Simulation summary

* SnGe5N8 (F-43m), +1.6% uniaxial strain along [001]: PET-MAD-S 1.6 (machine-learned potential) strain energy per atom 1.793 meV/atom, axial stress under uniaxial loading (tensile positive) 3.455 GPa
* Lu<sub>3</sub>NiGa<sub>10</sub> intermetallic (Cm, no. 8): PBE magnetic moment per atom 0.00 μB per atom
* NaSbTe<sub>2</sub> (R-3m, no. 166): PBE+D3(BJ) (remark: doubtful; without LO-TO splitting) maximum zone-center phonon frequency (no LO-TO splitting) 280 cm^-1
* wurtzite BP (P6<sub>3</sub>mc, no. 186), under biaxial strain of +1% in the (0001) plane, other dimensions fixed: PBE (remark: doubtful) average electron effective mass 0.32 m0; vs observed: unstrained BP (zincblende, F-43m): electron mass = 0.67 m_e (300 K)
* lithium carbide LiC (Immm, no. 71), under uniaxial strain of +3% in the [001] direction, other dimensions fixed: PBE+D3(BJ) strain energy per atom 2.679 meV/atom, axial stress under uniaxial loading (tensile positive) 2.603 GPa
* SbGaSe<sub>2</sub>Te (Cm, no. 8), under biaxial strain of +2% in the (100) plane, other dimensions fixed: PBE+D3(BJ) nearest-neighbor distance averaged over all atoms 2.731 Å, shortest Sb nearest-neighbour distance 2.768 Å, maximum first-shell Sb–neighbour separation r<sub>max</sub> 3.112 Å
* Zn<sub>4</sub>Se<sub>2</sub>TeS (Amm2, no. 38): Stillinger-Weber (force field) energy difference ΔE with respect to the I-42m ordered configuration 19.83 meV/atom
* KBe<sub>2</sub>BO<sub>3</sub>F<sub>2</sub> (R32, no. 155): PBEsol calculated smallest valence-to-conduction band gap at the same k-point 6.175 eV; vs observed: optical gap = 8.43 eV (UV absorption edge)
* In<sub>3</sub>GaP<sub>3</sub>As (R3m, no. 160), under biaxial strain of -2% in the (0001) plane: PBE strain energy per atom 8.470 meV/atom, direction-averaged in-plane stress σ<sub>ip</sub> (positive for tension) -2.684 GPa
* tin oxide SnO<sub>2</sub> (P6<sub>2</sub>22, no. 180), at p = 4 GPa: PBE average electron effective mass 0.38 m0; vs observed: SnO2 (P42/mnm) at ambient pressure: electron mass = 0.3 m_e (density-of-states)
* Na<sub>2</sub>PF (P3, no. 143), uniaxial [0001] strain of +1.5%: PBEsol mean atomic volume 18.7 A^3/atom
* CuPO<sub>2</sub> (P4mm, no. 99): PBE mean atomic volume 10.7 A^3/atom